First-principles data

α-BFO, Mo_Fe center, 1 out of 6 | HSE06 | calculated maximum gap around the Fermi energy 1.671 eV | calculated E_gap (HOMO-LUMO) 1.483 eV | total magnetic moment per cell 2 μ_B | largest single-site spin moment (m_max) 4.077 μ_B
α-nickel molybdate, Ta_Ni center (site 1 of 2), 1 out of 4 | HSE06 | calculated maximum gap around the Fermi energy 1.074 eV | calculated E_gap (HOMO-LUMO) 0.873 eV | total magnetic moment per cell 7 μ_B | largest single-site spin moment (m_max) 1.732 μ_B; vs expt.: undoped NiMoO4 (monoclinic alpha-NiMoO4, C2/m): band gap = 2.35 eV (powder, UV-Vis absorption)
Sc₂S₃ (scandium sesquisulfide), Se_S center (3-fold site) in a sheet, 1 out of 21 | HSE06 | calculated maximum gap around the Fermi energy 2.958 eV | calculated E_gap (HOMO-LUMO) 2.958 eV
BaCrS₂ in P4/nmm, Fe_Cr center, 1 out of 8 | r2SCAN | calculated maximum gap around the Fermi energy 0.463 eV | calculated E_gap (HOMO-LUMO) 0.463 eV
GaAl₃N₄ in R3m, As_N center (site 6 of 8), dopant: As, 4.17% | N12 | calculated maximum gap around the Fermi energy 1.976 eV | calculated E_gap (HOMO-LUMO) 1.976 eV; vs expt.: Al0.75Ga0.25N (alloy, wurtzite, P63mc): band gap = 5.25 eV (film, 300 K, deep-UV photoluminescence)
Cd₂OSe in Pnma, Te_Se center, dopant: Te, 12.5% | HISS | calculated maximum gap around the Fermi energy 0.615 eV | calculated E_gap (HOMO-LUMO) 0.615 eV
VP2O7 in P21, Nb substituting for V, 1 in 4 | HSE06 (remark: doubtful) | calculated maximum gap around the Fermi energy 1.682 eV
CdZn₂STe₂ in Imm2 | PBEsol | calculated maximum gap around the Fermi energy 0.672 eV | calculated E_gap (HOMO-LUMO) 0.672 eV